Computed values

Q: What does optB88-vdW give for PbGe₃S₄ (Pm, No. 6)?
A: The V/N is 24 Å3/atom.

Task: estimate the GFN1-xTB (tight binding) result for WMoS3Se (P3m1) (+0.8% biaxial strain in the (0001) plane).
Answer: V/N 18 Å3/atom

Q: What does MACE-MPA-0 (machine-learned potential) give for CoTa2O6 (P42/mnm) (+0.75% uniaxial strain along [100])?
A: The V/N is 12 Å3/atom.
Experiment gives unstrained CoTa2O6 (P42/mnm) a volume of 11.43 Å³/atom (diffraction).

Task: estimate the r2SCAN+rVV10 result for HfTe₂ (P-3m1, No. 164).
Answer: V/N 31 Å3/atom